Calculated properties

compound & symmetry & case & method & remark & enthalpy of formation [eV per atom] & experiment \\
\hline
TiZrLi$_4$Si$_2$O$_{10}$ & P4mm, no. 99 & - & DFT (PBEsol) & - & -2.84 & - \\
Sn$_4$CuAu$_3$ & P2/m, no. 10 & - & PET-OMAD-S (machine-learned potential) & - & -0.17 & - \\
AlIn$_4$As$_4$Sb & I-4, no. 82 & - & PBEsol+D3 & - & -0.22 & - \\
YLaBe$_2$O$_5$ & Cc, no. 9 & - & DFT-LDA & doubtful: it includes the strain energy of another functional's geometry & -3.51 & - \\
CsHSO4 & P21/c & - & DFT (PBE) & - & -1.55 & formation enthalpy -1158.1 kJ/mol, or -1.7147 eV/atom (298 K) \\
Cd$_2$ZnMg$_3$O$_6$ & Pm, no. 6 & - & DFT (PBEsol) & - & -1.88 & - \\
AgLaOS & P4/nmm, no. 129 & - & MACE-MPA-0 (machine-learned potential) & - & -2.09 & - \\
Cd$_5$Se$_2$Te$_3$ & Cm, no. 8 & - & PET-OMAD-S+D3(BJ) (machine-learned potential) & - & -0.35 & - \\
Rb4F2BrCl & P4/m & - & SevenNet-0 (machine-learned potential) & - & -2.20 & - \\
Sc$_4$COCl$_4$ & P2/m, no. 10 & two-dimensional (2D) nanosheet, 1 layer thick & PBE+D3(BJ) & - & -2.08 & - \\
RuZrSr$_2$O$_6$ & I4/m, no. 87 & - & WC & doubtful: it includes the strain energy of another functional's geometry & -2.78 & - \\
scheelite-type PbWO4 & I41/a & - & WC & doubtful: it includes the strain energy of another functional's geometry & -1.93 & formation enthalpy -1121 kJ/mol (298 K) \\
AuSb$_2$ & Pa-3, no. 205 & - & PBE+D4 & doubtful: it includes the strain energy of another functional's geometry & -0.07 & formation enthalpy -19.5 kJ/mol (298 K) \\
BiAgS$_2$ & R-3m, no. 166 & - & PET-OMat-S (machine-learned potential) & - & -0.23 & BiAgS2 (phase not stated): formation enthalpy -118.6 kJ/mol (298 K, EMF) \\
SnCuAg$_2$ & Pmn2$_1$, no. 31 & - & DFT (PBE) & doubtful: it includes the strain energy of another functional's geometry & 0.05 & - \\
ZrTiNTe$_2$ & R3m, no. 160 & - & DFT-LDA & - & -1.26 & - \\
In$_2$HgTe$_4$ & I-42m, no. 121 & - & AM05 & - & -0.28 & - \\
β-InSe & P6$_3$/mmc, no. 194 & two-dimensional (2D) nanosheet, 1 layer thick & PBE+D3(BJ) & - & -0.41 & - \\
HfZr3CN3 & I4mm & - & DFT (PBEsol) & - & -1.75 & - \\
IrMn$_2$Ge & F-43m, no. 216 & - & vdW-DF2 & doubtful: it includes the strain energy of another functional's geometry & 0.14 & - \\
FeB-type TiSi & Pnma & - & r2SCAN meta-GGA & - & -0.80 & formation enthalpy -39.2 kcal/mol (orthorhombic) \\
Cr2TaNbO8 & C222 & - & DFT (PBEsol) & doubtful: it includes the strain energy of another functional's geometry & -2.42 & - \\
thortveitite (Sc2Si2O7) & C2/m & - & revTPSS & doubtful: it includes the strain energy of another functional's geometry & -3.20 & - \\
CuInTe2 & P-4m2 & sheet, 1 layer & r²SCAN+D3(BJ) & doubtful: it includes the strain energy of another functional's geometry & -0.09 & - \\
AlTi & P4/nmm, no. 129 & - & DFT (PBEsol) & - & -0.19 & AlTi (P4/mmm): formation enthalpy -72.7 kJ/mol \\
AgCuLiTeS$_3$I & P1, no. 1 & - & DFT (PBE) & - & -0.34 & - \\
ZnHg$_3$Cd$_2$Te$_6$ & Cm, no. 8 & - & SevenNet-l3i5 (machine-learned potential) & - & -0.31 & - \\
TaWO3 & Cm & - & DFT (PBEsol) & - & -1.94 & - \\
NbVN2 & P-6 & - & DFT (PBE) & doubtful: it includes the strain energy of another functional's geometry & -1.15 & - \\
WHfO$_5$ & Pmm2, no. 25 & - & RPBE & - & -2.45 & - \\
ullmannite (NiSbS) & - & - & DFT (PBEsol) & - & -0.41 & - \\
SnSrO$_3$ & Imma, no. 74 & - & DFT (PBE) & - & -2.20 & - \\